DFT results

crystal, symmetry, case, functional, remark, result, experimental value
Ga3P2As, P3m1, strained +4.5% in shear between [11-20] and [0001], PBEsol, -, orientationally averaged effective hole mass (harmonic average) 0.169 m0; E_strain 5.817 meV per atom; shear stress 1.980 GPa, -
GaNbO4 (gallium niobate), C2/m, +0.75% (010) biaxial strain, PBEsol, -, maximum first-shell O–neighbour separation r_max 2.195 Å; strain perpendicular to the (010) plane -0.597 %, -
Pd6Ge2Si, P-6, strained +1.5% in shear between [0001] and [11-20], PBE, -, average distance from each atom to its closest neighbor 2.498 Å; distance from palladium to the closest atom in its first coordination shell 2.445 Å; maximum first-shell Pd–neighbour separation r_max 3.253 Å, -
CsCl-type TiRu, -, -, r2SCAN, -, C44 93.01 GPa; Hill-averaged Poisson ratio 0.284; longitudinal acoustic velocity (polycrystalline average) 6.776 km s⁻¹; v_t (polycrystal) 3.720 km s⁻¹; θ_D from elastic constants 506.9 K, -
VCr4CuS8, F-43m, -, SevenNet-l3i5 (machine-learned potential), not the ground state, longitudinal acoustic velocity (polycrystalline average) 5.927 km s⁻¹; v_t (polycrystal) 2.990 km s⁻¹; θ_D from elastic constants 382.3 K, -
VWTa4C6, P3m1, -, r2SCAN, -, calculated band gap 0.00 eV, -
BP (boron phosphide), -, free-standing 2D crystal, HSE06, -, calculated band gap 1.37 eV, -
kalsilite (AlKSiO4), P63, -2% (0001) biaxial strain, PBEsol, -, atomic volume 14.0 Å3/atom, unstrained AlKSiO4 (P63): volume 14.32 Å³/atom (diffraction)
Ti4SSe5Te2, Pm, -, MACE-MPA-0 (machine-learned potential), doubtful: it includes the strain energy of another functional's geometry, formation energy -0.93 eV atom⁻¹, -
SnCo2Li, Fm-3m, -, r2SCAN, -, atomic volume 12.7 Å3/atom, -
W2Ta, Fmmm, -2.4% strain applied along the [001] axis, SCAN, -, density of electronic states g(E) within roughly 0.2 eV on either side of the Fermi level 0.422 states/eV per atom; Fermi velocity averaged over the Fermi surface 8.126 10⁵ m/s, -
Ru2WNb2Ta, P4mm, +0.75% (110) biaxial strain, PBEsol, -, density of electronic states g(E) within roughly 0.2 eV on either side of the Fermi level 0.841 states/eV per atom; E_strain 1.870 meV per atom; mean biaxial stress (tension positive) 2.681 GPa, -
RuCaBaO4, I4mm, "(001) in-plane biaxial strain of -3%, no out-of-plane cell relaxation", CHGNet 0.3.0 (machine-learned potential), -, E_strain 18.03 meV per atom; mean biaxial stress (tension positive) -7.483 GPa, -
CoPtNi6, Pmm2, -, PET-OMat-S (machine-learned potential), -, incompressibility 203 GPa, -
SnGeSb4Te8, P2/m, -, PBE, -, density of electronic states g(E) within roughly 0.4 eV on either side of the Fermi level 0.434 states/eV per atom, -
CsRbPbCl6, F-43m, -, PBEsol, -, atomic volume 30.4 Å3/atom, -